DFT results

[B3LYP] Cs2In2(Te4O10)(TeO3)2 in P-1: volume = 19.7 Å³/atom; vs measured: volume 17.95 Å³/atom (298 K, diffraction)
[rVV10] Sr2SnSe5 in P21212, #18: volume = 28.1 Å³/atom; vs measured: volume 26.77 Å³/atom (293 K, diffraction)
[r2SCAN+rVV10] cesium manganese tribromide in P63/mmc, #194 (remark: in its own antiferromagnetic order): net magnetic moment = 0.00 μB/atom
[r2SCAN+rVV10] wulfenite (PbMoO4) in I41/a (remark: the highest of several in any direction): LO phonon at Γ = 896 cm⁻¹
[r2SCAN+D3] half-Heusler MnIrSn: volume = 19.0 Å³/atom; vs measured: volume 19.69 Å³/atom (diffraction)
[HSE06+D3] triclinic disilver dimolybdate: electronic permittivity = 4.60
[r2SCAN+rVV10] CoS2 in Pa-3: isotropic shear modulus = 70.8 GPa, isotropic Young's modulus = 178 GPa, isotropic Poisson's ratio = 0.258, elastic constant C11 = 202 GPa, elastic constant C12 = 83.1 GPa, elastic constant C13 = 83.1 GPa
[HSE06] α-zirconium: isotropic shear modulus = 52.6 GPa, isotropic Young's modulus = 134 GPa, isotropic Poisson's ratio = 0.274, elastic constant C11 = 171 GPa, elastic constant C12 = 61.2 GPa, elastic constant C13 = 61.5 GPa; vs measured: shear modulus 34 GPa (polycrystal), Young's modulus 94.5 GPa (hcp, average), Poisson's ratio 0.35 (298 K, grade 702, commercial purity), C11 143.4 GPa (hcp, single crystal, 298 K), C12 72.8 GPa (hcp, single crystal, 298 K), C13 65.3 GPa (single crystal, ultrasonic)